Simulation summary

DFT-r2SCAN gives tetragonal ordered K₀.₅Cs₀.₅LiS (P4mm) a ρ of 2.829 g/cm^3, an average distance from each atom to its closest neighbor of 2.779 Å, a unit cell dimension a of 4.360 Å, a c lattice constant of 7.721 Å and an avg. NN distance at the Cs site (14 neighbors) of 3.707 Å.
DFT-PBEsol predicts that L10 PtCo (P4/mmm) (+2.4% strain along [110], no Poisson relaxation) (remark: without LO-TO splitting) has an ω_max(Γ) of 210 cm^-1.
PET-OMat-S+D3(BJ) (machine-learned potential) predicts that tetragonal GaAuTe₂ (I-42d) (remark: without LO-TO splitting) has an ω_max(Γ) of 197 cm^-1.
WC gives tetragonal AuRb₂H₅ (I4mm) (under biaxial strain of +3.6% in the (001) plane, other dimensions fixed) (remark: without LO-TO splitting) an ω_max(Γ) of 2039 cm^-1.
rVV10 predicts that monoclinic ordered Zr₀.₅Ti₀.₅Te₃ (Pm) has a density of electronic states g(E) within roughly 0.4 eV on either side of the Fermi level of 0.365 states/eV per atom, a Hill-averaged shear modulus G_H of 15.17 GPa, a VRH-averaged elastic modulus E of 39.74 GPa, a highest Γ-point phonon frequency of the simulation cell of 234.0 cm^-1, a mixing energy relative to ZrTe₃ and TiTe₃ in the P21/m structure of 5.262 meV per atom and a Poisson's ratio ν_H in the Hill approximation of 0.310.
DFT-r2SCAN gives hexagonal ordered CuGa₀.₅Al₀.₅O₂ (P-6m2) an effective mass of electrons of 0.69 m_0.
SOGGA predicts that t-NbLaO₄ (+1.5% [001] uniaxial strain) has a computed direct gap E_g,dir of 4.272 eV. In the lab, unstrained NbLaO4 (monoclinic fergusonite, C2/c) shows a band gap of 4.35 eV (powder, UV-vis diffuse reflectance).
HSE06+D3 gives monoclinic ordered Hf₀.₅Zr₀.₅S₂ (P2/m) (-1% [010] uniaxial strain) a mean atomic volume of 23.0 Å³ per atom.
Stillinger-Weber (force field) predicts that tetragonal Zn₂CdS₃ (I-4m2) has a stiffness matrix element C44 of 27.57 GPa, a Poisson's ratio ν_H in the Hill approximation of 0.326, a polycrystalline P-wave velocity of 5.116 km/s, a shear sound speed (polycrystalline) of 2.600 km/s and an elastic-constant Debye temperature T_D of 312.8 K.
DFT-r2SCAN gives monoclinic AlAgSiTe₂Se₂ (C2) a ρ of 4.872 g/cm^3, an average distance from each atom to its closest neighbor of 2.444 Å, a unit cell dimension a of 8.451 Å, a lattice parameter b of 10.74 Å, a c lattice constant of 5.928 Å and a β (conventional cell) of 133.1 °.
DFT-PBEsol predicts that monoclinic SnZnO₃ (C2/m) has a computed direct gap E_g,dir of 0.860 eV. Experimentally, SnZnO3 (R-3) has a band gap of 3.7 eV (powder, optical absorption).
DFT-PBEsol predicts that orthorhombic Ru₃AlTa (Cmcm) has an elastic-constant Debye temperature T_D of 422.5 K.
PET-OMAD-S (machine-learned potential) predicts that HfGe (P63/mmc) (started as wurtzite) has a mean atomic volume of 24.0 Å³ per atom.
DFT-HSE06 predicts that monoclinic ordered InSn₀.₅Ge₀.₅Te₂ (P2/m) has an elastic-constant Debye temperature T_D of 182.3 K.
PET-OMat-S (machine-learned potential) gives orthorhombic Pd₂In₄MgSr (Immm) (remark: without LO-TO splitting) an ω_max(Γ) of 313 cm^-1.
QSGW predicts that LiSrAs (P-6m2) (on the lattice of LiSrP) has a computed band-gap energy of 1.65 eV.
DFT (LDA) predicts that tetragonal NbScGe (P4/nmm) has a density of electronic states g(E) within roughly 0.4 eV on either side of the Fermi level of 0.787 states/eV per atom.
DFT-r2SCAN predicts that rhombohedral NiFe₂V (R-3m) (remark: doubtful) has a density of electronic states g(E) within roughly 0.2 eV on either side of the Fermi level of 0.962 states/eV per atom, a mean Fermi velocity ⟨v_F⟩ of 2.828 10⁵ m/s, a spin polarisation of the electronic states near the Fermi level of -42.68 % and a maximum site-projected spin moment of 2.817 μ_B.
DFT-HSE06 gives orthorhombic AlGa₂P₂As (Imm2) a computed direct gap E_g,dir of 2.509 eV and a hole effective mass (harmonic mean over directions) of 0.241 m_0.
DFT-r2SCAN gives tetragonal ordered Ta₀.₅Nb₀.₅Co₂Al₃ (I4/mmm) a formation energy of -0.46 eV/atom.
DFT-HSE06 gives monoclinic In₂TlCsI₄ (P2/m) (-0.5% [010] uniaxial strain) a computed band-gap energy of 2.66 eV.
MACE-MPA-0 (machine-learned potential) predicts that VRuRhZn (F-43m) has a lowest optical phonon frequency at Γ (imaginary shown as negative) of 160.1 cm^-1.
HSE06+BSE predicts that trigonal BiHgLiF₆ (P3) (+0.5% [0001] uniaxial strain) has a binding energy E_b of the lowest-energy direct exciton of 1.228 eV, an E_X (lowest bright state) of 4.453 eV and a n(589 nm) with excitonic effects of 1.928.
DFT-r2SCAN predicts that rhombohedral ordered Hg₀.₂Mg₀.₈Se₀.₄Te₀.₆ (R3m) has an effective mass of electrons of 0.15 m_0.
DFT-HSE06 gives Cu3Sn (P63/mmc) (+3% biaxial strain in the (11-20) plane) a lowest optical phonon frequency at Γ (imaginary shown as negative) of 79.35 cm^-1.
HSE12 predicts that trigonal Sn₂AuNi₂ (P3m1) (under an applied pressure of 12 GPa) has a computed band-gap energy of 0.00 eV.
r2SCAN+rVV10 gives tetragonal Al₂Ag₄TiSc (P4/mmm) a density of electronic states g(E) within roughly 0.2 eV on either side of the Fermi level of 0.315 states/eV per atom.
optB86b-vdW gives monoclinic Zr₂Lu₂O₇ (C2/m) (remark: doubtful: it includes the strain energy of another functional's geometry) a formation energy of -3.61 eV/atom.
SevenNet-0 (machine-learned potential) gives Ba2CaO3 (Immm) a formation energy of -2.62 eV/atom.
r2SCAN-L gives trigonal BiMgBaH (P3m1) a computed direct gap E_g,dir of 1.953 eV.
WC predicts that orthorhombic Al₄NP₂Bi (Pmm2) (fixed Ga₄NP₂Bi cell) has a density of electronic states g(E) within roughly 0.2 eV on either side of the Fermi level of 0.289 states/eV per atom.
rev-vdW-DF2+U predicts that CuSiO3 (Pmma) (+3% uniaxial strain along [010], other dimensions held) (remark: not the ground state) has a maximum site-projected spin moment of 0.726 μ_B.